Sr2Cu2CoO2Se2 (I4/mmm): theory against experiment

### Lattice constant a
| source | value | notes |
|---|---|---|
| GGA-PBEsol | 3.878 Å | calculated |
| expt. | 4.049 Å | powder X-ray diffraction |

### Volume
| source | value | notes |
|---|---|---|
| r2SCAN+rVV10 | 16.32 Å³/atom | calculated |
| GGA-PBEsol | 16 Å³/atom | calculated |
| SevenNet-0 (machine-learned potential) | 17.14 Å³/atom | calculated |
| SevenNet-l3i5 (machine-learned potential) | 17.08 Å³/atom | calculated |
| r²SCAN | 16.76 Å³/atom | calculated |
| expt. | 16.72 Å³/atom | 298 K, diffraction |

### Lattice constant c
| source | value | notes |
|---|---|---|
| GGA-PBEsol | 19.15 Å | calculated |
| expt. | 18.357 Å | powder X-ray diffraction |